With PET-OMAD-S (machine-learned potential), we obtain for Au3Li7 in C2/m (on the lattice of Au3Ag7) an incompressibility of 25 GPa.
With GGA-PBEsol, we obtain for NiAs-type BaO in P63/mmc (-2.4% biaxial strain in the (11-20) plane) an absorption edge at α = 10 μm⁻¹ of 3.666 eV, an optical reflectance for 589 nm light of 16.41 %, a refractive index at 589 nm of 2.362, an extinction coefficient at 589 nm of 0.000, a refractive index at 193 nm of 2.368 and an extinction coefficient at 193 nm of 1.231. Experimentally, unstrained BaO (rock-salt, Fm-3m) has a refractive index of 1.98 (at 589 nm).
With PBEsol+D3(BJ), we obtain for chalcopyrite MgSiAs2 in I-42d (+2.25% shear, axes [100] and [001]) an absorption edge at α = 10 μm⁻¹ of 2.224 eV, an optical reflectance for 589 nm light of 38.91 %, a refractive index at 589 nm of 4.305, an extinction coefficient at 589 nm of 0.208, a refractive index at 193 nm of 1.346 and an extinction coefficient at 193 nm of 2.557.
With LDA, we obtain for BaInO3 in Pm-3m an incompressibility of 127 GPa.
With PBE0, we obtain for ordered Zr0.5Ti0.5O2 in Pmmm (uniaxial strain ε = +2.4% along [010]) a theoretical band gap Eg of 4.14 eV. When unstrained Zr0.5Ti0.5O2 (alloy, Pbcn) is measured, the band gap is 3.65 eV (diffuse reflectance at room temperature).
Calculations on K2TeAt6 in I4/m with GGA-PBEsol yield a CBM effective mass of 0.49 mₑ.
Calculations on ordered InAs0.5Sb0.5 in Ima2 with r²SCAN yield a heat of formation of -0.29 eV per atom.
With HSE, we obtain for PuSi in Pnma a theoretical band gap Eg of 0.00 eV.
With GGA-PBEsol, we obtain for Mn2Co2Pd2GaAl in P-4m2 a density of electronic states g(E) within roughly 0.2 eV on either side of the Fermi level of 0.416 states/eV per atom, a near-EF spin polarization of 2.67 %, an arithmetic mean of the Voigt and Reuss shear moduli of 71.04 GPa, an E_VRH of 188.6 GPa, an elastic stiffness coefficient c11 of 306.6 GPa and an elastic stiffness coefficient c12 of 79.01 GPa.
With r²SCAN, we obtain for HfPd8 in I4/mmm (+3% uniaxial strain along [001], other dimensions held) an average nearest-neighbor distance ⟨dNN⟩ of 2.770 Å, a minimum first-shell distance around Pd of 2.765 Å and a maximum first-shell bond length around palladium of 2.852 Å.
With CHGNet 0.3.0 (machine-learned potential), we obtain for Rb2PuO2Cl4 in C2/m (+2.4% (001) biaxial strain) an E(ε) − E(0) of 1.995 meV/atom and a half-trace of the in-plane stress tensor (compression negative) of 0.430 GPa.
Calculations on Pd2In3 in P-3m1 (-2.4% (0001) biaxial strain) with r²SCAN (remark: doubtful) yield an E(ε) − E(0) of 15.09 meV/atom.